Calculations on Zr4PdPt3Ge4 in P-43m, no. 215 with PET-MAD-S 1.6 (machine-learned potential) yield a volume of 19.6 Å³ per atom. With PET-OMAD-S (machine-learned potential), we obtain for Cu3AsS4 in I-42m a volume of 17.8 Å³ per atom. In experiments on Cu3AsS4 (Pmn21), the volume is 18.46 Å³/atom (diffraction). With vdW-DF2, we obtain for Ba5P4 in Cmce, no. 64 (-1.5% (001) biaxial strain) a volume of 34.4 Å³ per atom. In experiments on unstrained Ba5P4 (Pnma), the volume is 32.10 Å³/atom (diffraction). With DFT-r2SCAN, we obtain for HfZr3Ta2Nb2Ge4 in C2, no. 5 a volume of 18.5 Å³ per atom. Calculations on strontium peroxide (SrO2) in Pna2_1, no. 33 with CAM-B3LYP yield a volume of 14.9 Å³ per atom. In the lab, SrO2 (I4/mmm) shows a volume of 13.76 Å³/atom (diffraction). With r2SCAN+D3(BJ)-ATM, we obtain for Y2AlSi2 in Immm, no. 71 a volume of 20.1 Å³ per atom. Experiment gives it a volume of 20.17 Å³/atom (diffraction). With LAK, we obtain for TaNb in Fd-3m, no. 227 a volume of 19.1 Å³ per atom. With r2SCAN+SOC, we obtain for V4GaAlN2 in P-6m2 a volume of 11.5 Å³ per atom.